DFT results

Compound; Symmetry; System; Method; Remark; Result; expt.
(331) Sr₂CuVO₆ surface; Fm3̄m; -; DFT (r2SCAN); may be polar; γ_surf 1.1 J m⁻²; -
Zn₂₀BeS₂₀; P1; -; DFT (r2SCAN); -; r2SCAN high-frequency relative permittivity 5.64; -
LiBe6I13; R-3; -; r²SCAN+rVV10; -; heat of formation -0.6 eV per atom; -
Gd₂Zr₂O₇; Cc; -; DFT (r2SCAN); -; bulk modulus B_0 177 GPa; Gd2Zr2O7 (Fd-3m): bulk modulus 174 GPa (ultrasonic pulse-echo)
AuC₁₂F₂₃; P1; -; rev-vdW-DF2; -; "theoretical density 2.57 g/cc; E_compound − E_competing phases 428 meV per atom"; -
Tm₂GeO₅; Pnma; -; hybrid DFT (HSE06); 4f moments left out; magnetic moment per atom 0.0 Bohr magnetons per atom; -
Ag₂Al₂TeS₃; C2; -; r²SCAN+rVV10; -; theoretical VBM–CBM gap 2.0 eV; -
(001) V₅S₆ surface; C2/m; -; DFT (r2SCAN); -; valence band maximum below the vacuum level 5.1 eV; -
TiGeAs; P4/nmm; -; DFT (r2SCAN); -; atomic volume 17 A^3/atom; -
(001) Mg₂Fe₃Ni₉P₇ surface; P2₁/m; -; RPBE; -; "RPBE adsorption energy of O -0.65 eV; RPBE adsorption energy of C 2.83 eV; RPBE adsorption energy difference E_ads(C) − E_ads(O) 3.47 eV"; -
(001) stannite Cu₂BeSnS₄ surface; -; -; DFT (r2SCAN); -; valence band maximum below the vacuum level 4.8 eV; -
NdOsB₄; Pbam; -; DFT (r2SCAN); -; atomic volume 11 A^3/atom; -
NaSrHO; P4/nmm; -; DFT (r2SCAN); -; magnetic moment per atom 0.0 Bohr magnetons per atom; -
OsSeS; Pmn21; (011) surface; DFT (r2SCAN); may be polar; γ_surf 1.3 J m⁻²; -
(001) NaBa₅GeBiO₂ surface; Pnnm; -; DFT (r2SCAN); may be polar; γ_surf 0.6 J m⁻²; -
W₂C; P4/nmm; -; revTPSS; -; atomic volume 12 A^3/atom; -
NbMo₆Se₈; P1; -; DFT (PBEsol); -; bulk modulus B_0 67 GPa; -
ScCoSi; P4/nmm; -; DFT (r2SCAN); -; "theoretical density 4.85 g/cc; E_compound − E_competing phases 40 meV per atom; cohesive energy E_c 5.22 eV per atom; D(E_F) 0.53 per eV per atom"; -
NbB3O7; Cmm2; -; hybrid DFT (HSE06); -; "theoretical E_g^dir 4.34 eV; theoretical band gap including spin-orbit coupling 4.26 eV"; -
(011) GeTe₃ surface; Pmm2; -; r²SCAN+rVV10; -; γ_surf 0.4 J m⁻²; -
RbLi₃(O₂)₂; C2/m; -; DFT (r2SCAN); -; magnetic moment per atom 0.0 Bohr magnetons per atom; -
Ni3Pt6InSn2Sb6; P-62m; -; DFT (r2SCAN); -; magnetic moment per atom 0.0 Bohr magnetons per atom; -
Pb₁₅NiS₃₂; C2; -; hybrid DFT (HSE06); -; heat of formation -0.3 eV per atom; -
Ag2GaAl2C; P-3m1; (01-15) surface; DFT (r2SCAN); -; electron work function 4.0 eV; -
Na₃SbO₄; P2/c; -; DFT (r2SCAN); -; heat of formation -1.8 eV per atom; Na3SbO4 (phase not stated): formation enthalpy -352 kcal/mol (298 K)
(100) Mo₅PtGe₂ surface; I4/mcm; -; DFT (r2SCAN); -; γ_surf 2.0 J m⁻²; -
MoAs₂Se; P1̄; -; DFT (r2SCAN); -; heat of formation -0.4 eV per atom; -
Y₂ZnF₈; I4̄; -; DFT (r2SCAN); -; r2SCAN high-frequency relative permittivity 2.27; -
Pd₆Zn₂Si; P6̄2m; neutral Zn monovacancy, zinc chemical potential at its upper limit; DFT (r2SCAN); -; defect formation enthalpy ΔH_f 2.1 eV; -
La₂ReC; P4/mbm; -; DFT (r2SCAN); -; theoretical VBM–CBM gap 0.0 eV; -
Pr₃Ru₂Cu; Pnma; NM calculation; DFT (r2SCAN); -; atomic volume 23 A^3/atom; -
Mg₅TeSe₃S; R3m; -; HSE06+D3; -; "theoretical E_g^dir 2.24 eV; theoretical band gap including spin-orbit coupling 1.14 eV"; -